Simulation summary

Within r2SCAN+SOC, TaIr [No. 62] (remark: doubtful: it relaxed to a cell whose proportions differ from the given one's by over 8%) is found to have a V/N of 16.6 Å^3/atom. When TaIr (Pmma) is measured, the volume is 15.47 Å³/atom (diffraction).